DFT results

BaSrW2O8 (I-4) was studied in HSE, where its computed band-gap energy equals 6.16 eV. CrPt₄ (I4/m) (on the lattice of CrRh4) was studied in GGA-PBEsol, where its DOS within ~0.2 eV of E_F equals 1.042 states/eV per atom. La₄VP₂Se (P2/m) was studied in GGA-PBEsol (remark: not the ground state), where its average volume per atom equals 27.4 A^3/atom. Within GGA-PBEsol, CuBiOTe (P4/nmm) is found to have an E_form of -0.59 eV per atom. VMnPd₆ (P4/mmm) (at 10 GPa) was studied in AM05, where its DOS within ~0.2 eV of E_F equals 0.629 states/eV per atom, its spin polarization near the Fermi level equals 37.05 % and its maximum local spin moment equals 3.797 μB. Mn₈V₃CrIr₄ (Pm3̄m) was studied in r²SCAN (remark: doubtful), where its E_form equals -0.45 eV per atom. Within r²SCAN, NiCo₄Ge₂ (R3̄m) (remark: doubtful) is found to have an average volume per atom of 12.0 A^3/atom. Within r²SCAN, Co3Ru2Cu2 (C2/m) (on the lattice of Co3Ni2Cu2) is found to have a DOS within ~0.2 eV of E_F of 0.876 states/eV per atom, a spin polarization near the Fermi level of -18.14 % and a maximum local spin moment of 1.813 μB. InCrGaF₆ (C2) was studied in r²SCAN, where its total magnetic moment per atom equals 0.44 Bohr magnetons per atom. Ti₂CoIrGe₂ (Pmc2₁) was studied in GGA-PBEsol, where its average volume per atom equals 14.2 A^3/atom. Ta₃Au₃Zn₃Al₂Ga (P1̄) was studied in r²SCAN, where its E_form equals -0.19 eV per atom. Within r²SCAN, ordered LuSc₁.₅Ga₀.₅N₃ (Pm) is found to have an electron effective mass m* of 0.25 m_e. Within BEEF-vdW, HfTaV₂C₄ (C2/m) (remark: doubtful: the average over energy may be far from the value at the Fermi level itself, and can even change the other way) is found to have a DOS within ~0.2 eV of E_F of 0.452 states/eV per atom. ordered In₀.₅Ga₀.₅N (P3̄m1) was studied in AFQMC, where its E_coh equals 3.819 eV per atom. Within HSE, Cu₂CoAl₄ (P4/mmm) is found to have an average volume per atom of 13.7 A^3/atom. Within rVV10, Ti4S2Te3Se3 (Pm) (on the lattice of W4S2Te3Se3) is found to have a DOS within ~0.4 eV of E_F of 0.794 states/eV per atom. Ag₂TiS₃ (Cmc2₁) was studied in r²SCAN, where its average volume per atom equals 22.4 A^3/atom. Within EV93, HfV₂CrC₄ (R3m) is found to have a DOS within ~0.2 eV of E_F of 0.463 states/eV per atom, a spin polarization near the Fermi level of 9.46 % and a maximum local spin moment of 1.687 μB. Within vdW-DF2, Sc₄CoZnAlGa (R3m) is found to have a total magnetic moment per atom of 0.08 Bohr magnetons per atom. Mg4Pt2PdCu (R-3m) was studied in HISS, where its computed band-gap energy equals 0.00 eV. Ti₄NbCo₅ (P4/mmm) (at 8 GPa) was studied in rMS-RPBEl, where its computed band-gap energy equals 0.00 eV. Within r²SCAN, V12Mo2SiGe (Fm-3) is found to have a DOS within ~0.4 eV of E_F of 0.886 states/eV per atom. Within DD-r2SCANH, ordered Ga₀.₂₅Al₀.₇₅P₀.₅Sb₀.₅ (Cm) is found to have a computed smallest direct gap of 1.309 eV. indium mononitride (InN) (+2.25% biaxial strain in the (0001) plane) was studied in GFN1-xTB (tight binding), where its E_strained − E_unstrained equals 7.083 meV atom⁻¹ and its average of the two in-plane principal stresses (tension taken as positive) equals 2.829 GPa. Within r2SCAN+rVV10, ZrMo₂Se₄Te₂ (Cm) (-1.5% biaxial strain in the (010) plane) is found to have a d_max from Se to its first coordination shell of 2.707 Å and an out-of-plane strain normal to (010) of 1.807 %. Within BLYP, Mg₃MoN₄ (Pmn2₁) is found to have a computed smallest direct gap of 3.232 eV. Within r²SCAN, cubic Laves phase CaPt₂ (on the lattice of CaRh2) (remark: without LO-TO splitting) is found to have a top zone-centre optical mode of 254 cm⁻¹. Within r2SCAN+rVV10, Zn3CdSn2O6 (P4mm) (remark: doubtful: the gap is so narrow that the bands may be crossed or inverted) is found to have a computed smallest direct gap of 1.244 eV. Within vdW-DF-C09, Pt₃SeS₃Te₂ (P3m1) (P3m1 order with 17% unlike pairs) (remark: doubtful: it includes the strain energy of another functional's geometry) is found to have a total energy with respect to the P3m1 configuration with 33% unlike-atom pairs of 4.083 meV atom⁻¹. M-diniobium pentoxide was studied in r²SCAN, where its average volume per atom equals 14.2 A^3/atom. In the lab, it shows a volume of 14.29 Å³/atom (diffraction). Within GW (G₀W₀@r2SCAN), C₁₀H₆S₂ (P1̄) (at 1.5 GPa) is found to have a computed band-gap energy of 4.15 eV. Within LAK, ordered Hf₀.₇₅Zr₀.₂₅O₂ (R3̄m) is found to have an electron effective mass m* of 1.42 m_e.